First-principles data

Sn2SSe (Pmmn) by PBEsol → volume per atom 24.8 Å³ per atom
10H-silicon carbide (P3m1) by PBE → volume per atom 10.5 Å³ per atom [experiment: volume 10.34 Å³/atom (diffraction)]
Ca$_{2}$Ni$_{21}$B$_{6}$ (Fm-3m) by PBE → volume per atom 10.4 Å³ per atom
Cs$_{2}$AuScCl$_{6}$ (Pmn2$_{1}$), external pressure of 4 GPa by SevenNet-l3i5+D3(BJ) (machine-learned potential) → volume per atom 25.7 Å³ per atom
BaNiSe$_{2}$ (R-3m), under biaxial strain of -1% in the (0001) plane by PBEsol → volume per atom 23.3 Å³ per atom
GeTe (F-43m) by LDA → volume per atom 35.2 Å³ per atom [experiment: GeTe (Fm-3m): volume 27.16 Å³/atom (diffraction)]
BiSbSe2I2 (P21/m) by PBE+D3(BJ) → volume per atom 31.4 Å³ per atom
NiAs-type PtSn (P63/mmc), -1% uniaxial strain along [1-100] by PBEsol → volume per atom 20.0 Å³ per atom [experiment: unstrained PtSn (P63/mmc): volume 19.91 Å³/atom (diffraction)]
GeV$_{3}$C$_{3}$Sn (Pmm2) by PBEsol → volume per atom 14.3 Å³ per atom
GaScO$_{3}$ (R-3c) by r2SCAN → volume per atom 11.6 Å³ per atom
HfO₆RuSr₂ (P4/mmm) by SevenNet-0 (machine-learned potential) → volume per atom 13.5 Å³ per atom
CoNi3Si8 (Pm-3m), -0.8% biaxial strain in the (110) plane by PBEsol → volume per atom 12.7 Å³ per atom
zinc sulphide (P3m1), under uniaxial strain of -2.4% in the [0001] direction by SevenNet-0 (machine-learned potential) → volume per atom 20.0 Å³ per atom [experiment: unstrained ZnS (4-layer polytype, P63mc): volume 19.81 Å³/atom (diffraction)]
ordered Sb$_{2}$Se$_{1.5}$Te$_{1.5}$ (P-1), under biaxial strain of +1% in the (001) plane by PBE+D3(BJ) (remark: doubtful: it relaxed to a cell whose proportions differ from the given one's by over 8%) → volume per atom 29.2 Å³ per atom
Na$_{2}$CdF$_{2}$Cl$_{2}$ (P4/mmm) by rev-vdW-DF2 → volume per atom 24.1 Å³ per atom
PbTaCSn (R3m) by LDA → volume per atom 20.6 Å³ per atom
HfZrO4 (Pmmn) by PBE → volume per atom 11.4 Å³ per atom
6H-LiBa$_{3}$Ru$_{2}$O$_{9}$ by PBE (remark: not the ground state) → volume per atom 14.0 Å³ per atom [experiment: volume 13.65 Å³/atom (293 K, diffraction)]
β-Si3N4 (P63/m), +1.2% biaxial strain in the (0001) plane by LDA → volume per atom 10.5 Å³ per atom [experiment: unstrained Si3N4 (P63/m): volume 10.39 Å³/atom (150 K, diffraction)]
Sc2GaAl (Cmmm) by PBE → volume per atom 19.1 Å³ per atom
hexagonal WO3 (P6/mmm) by LDA → volume per atom 14.9 Å³ per atom [experiment: volume 14.99 Å³/atom (diffraction)]
Cu$_{2}$NiAl (F-43m) by PBE → volume per atom 12.1 Å³ per atom
Pt$_{2}$Al$_{3}$ (P-3m1), external pressure of 12 GPa by MEAM (force field) → volume per atom 15.3 Å³ per atom
InAlSb2 (P3m1) by rSCAN → volume per atom 32.3 Å³ per atom